DFT results

Co₃LuP₂ in P6/mmm, no. 191 by PET-OMat-S (machine-learned potential) -> atomic volume 12.9 Å³/atom
PtZrS₄ in C2/m, no. 12, +0.75% (100) biaxial strain by PET-OMat-S+D3(BJ) (machine-learned potential) -> atomic volume 20.3 Å³/atom
B2 TiCo in Pm3̄m, no. 221 by r2SCAN+rVV10 (remark: doubtful) -> spin polarisation in the vicinity of the Fermi level 66.51 %
InCo3BiS2 in R-3m by PBEsol -> magnetic moment 0.12 Bohr magnetons per atom
AlGaAsSb in P3m1, no. 156, +1% (0001) biaxial strain by PBE+D3(BJ) -> strain energy 2.118 meV/atom, average of the two in-plane principal stresses (tension taken as positive) 1.353 GPa
TiCdSb₂ in P3m1, no. 156, same cell size and shape as CdZrSb₂ by PBE (remark: doubtful) -> D(E) averaged from about 0.2 eV below to about 0.2 eV above E_F 0.481 states/eV per atom
NiYP in P6₃/mmc, no. 194 by PBE -> atomic volume 16.9 Å³/atom
SnGe₃Si₂N₈ in Pm, no. 6, under uniaxial strain of -1.5% in the [100] direction by TPSS (remark: doubtful) -> hole effective mass (harmonic mean over directions) 1.596 m0
NbLaBa₂O₆ in C2/m, no. 12 by PET-OMat-S (machine-learned potential) -> atomic volume 16.7 Å³/atom [observed: volume 15.61 Å³/atom (300 K, diffraction)]
alpha-Ge by MACE-MPA-0 (machine-learned potential) -> shear modulus (VRH average) 42.89 GPa, modulus of elasticity (Hill average) 107.8 GPa, C11 113.8 GPa, C12 53.97 GPa, C44 54.64 GPa, Hill-averaged Poisson ratio 0.257 [observed: shear modulus 55.7 GPa (isotropic average), Young's modulus 128 GPa, C11 129 GPa (diamond), C12 48.3 GPa (single crystal, 298 K, adiabatic), C44 67.1 GPa (single crystal, 298 K), Poisson's ratio 0.27 (diamond, 300 K)]
Sn5C3Ge2 in P3m1 by RPBE -> D(E) averaged from about 0.2 eV below to about 0.2 eV above E_F 0.220 states/eV per atom
VTaS₅ in I4mm, no. 107, at p = 1 GPa by PBEsol -> a-axis lattice constant 6.247 angstrom, unit-cell parameter c 10.94 angstrom, crystallographic density D_x 3.052 g cm⁻³, mean NN distance 2.202 angstrom, shortest Ta–X distance (X in the first shell) 2.235 angstrom, maximum first-shell Ta–neighbour separation r_max 2.329 angstrom
gray selenium (Se) by PBE+D3(BJ) -> lowest optical phonon frequency at Γ (imaginary shown as negative) 125.4 cm-1
K2PbZnAs2 in P-6m2 by HSEsol -> calculated electronic band gap 0.00 eV
rutile-type ZrO₂ in P4₂/mnm, no. 136 by HSE06@PBE -> calculated electronic band gap 5.50 eV [observed: ZrO2 (phase not stated): band gap 5.8 eV (indirect)]
MoW in Pmmm, no. 47, -1.5% (100) biaxial strain by EAM (force field) -> atomic volume 15.6 Å³/atom
In₈Te₃Se₃S₂ in P3m1, no. 156 by HSE06@PBE -> calculated E_g^dir 0.569 eV
Sb2SeTe2, sheet by PBEsol (remark: doubtful) -> conduction band minimum below the vacuum level 4.66 eV
SbAs in R3m, no. 160, +1.5% [112̄0]/[0001] shear strain by r2SCAN+D3(BJ) -> D(E) averaged from about 0.2 eV below to about 0.2 eV above E_F 0.065 states/eV per atom, strain energy 0.768 meV/atom, σ_shear 0.648 GPa
Ta₂HfC₃ in I4/mmm, no. 139 by PBE -> basal-plane ρλ 9.561 10⁻¹⁶ Ω m², product of resistivity and electron mean free path along the c direction 8.737 10⁻¹⁶ Ω m², Hill-averaged Poisson ratio 0.211, speed of sound (longitudinal, polycrystalline) 6.491 km/s, S-wave velocity of the polycrystalline material 3.927 km/s, Θ_D (elastic) 570.8 K
ReSTe in F4̄3m, no. 216 by HSE06@PBE -> calculated electronic band gap 0.57 eV
V2TaNbO8 in C2/m, +3% biaxial strain in the (100) plane, other dimensions held by LDA -> D(E) averaged from about 0.4 eV below to about 0.4 eV above E_F 0.584 states/eV per atom, spin polarisation in the vicinity of the Fermi level 76.13 %, maximum local spin moment 1.562 μB, average of the two in-plane principal stresses (tension taken as positive) 14.16 GPa
W₄SSe₇ in Cm, no. 8 by PBE+D3(BJ) -> a-axis lattice constant 26.07 angstrom, unit-cell edge length b 3.264 angstrom, unit-cell parameter c 5.652 angstrom, crystallographic density D_x 9.336 g cm⁻³, mean NN distance 2.503 angstrom, β (conventional cell) 102.5 °
HfSnPb₂O₆ in P4/mmm, no. 123, same cell size and shape as Pb₂SnTiO₆ by LDA -> mean NN distance 2.132 angstrom, ⟨d⟩ from the Hf site to its 6 NNs 1.986 angstrom
hexagonal Lu₂O₃ by PBEsol (remark: without LO-TO splitting) -> highest-frequency Γ mode without LO–TO splitting 532 cm-1 [observed: Lu2O3 (Ia-3): highest zone-centre phonon 612 cm⁻¹ (Raman)]
HgCuAgI₄ in P222, no. 16, +0.8% (100) biaxial strain by GFN1-xTB (tight binding) -> lowest optical phonon frequency at Γ (imaginary shown as negative) 42.75 cm-1
Zn₂Mg₃O₅ in C2/m, no. 12, -1.6% (001) biaxial strain by PBE+D4 (remark: doubtful) -> hole effective mass (harmonic mean over directions) 1.025 m0
Al₂PAs in P4̄m2, no. 115 by PET-OMAD-S (machine-learned potential) -> atomic volume 21.6 Å³/atom
HfSn₂GeSi₂N₈ in Pm, no. 6, +0.8% (001) biaxial strain by PET-OMAD-S (machine-learned potential) -> strain energy 1.272 meV/atom, average of the two in-plane principal stresses (tension taken as positive) 1.838 GPa
LaSiGeTaO₈ in I4̄m2, no. 119 by r2SCAN -> crystallographic density D_x 6.164 g cm⁻³, mean NN distance 1.788 angstrom, a-axis lattice constant 6.947 angstrom, unit-cell parameter c 6.125 angstrom, ⟨d⟩ from the La site to its 4 NNs 2.316 angstrom
ZnAuP₃ in C2/m, no. 12, [100] axis strained by +3%, remaining dimensions unchanged by SevenNet-0 (machine-learned potential) -> strain energy 4.846 meV/atom, tension-positive uniaxial stress 2.641 GPa
WVO₅ in I4mm, no. 107, same cell size and shape as HfWO₅ by PBE -> magnetic moment 0.14 Bohr magnetons per atom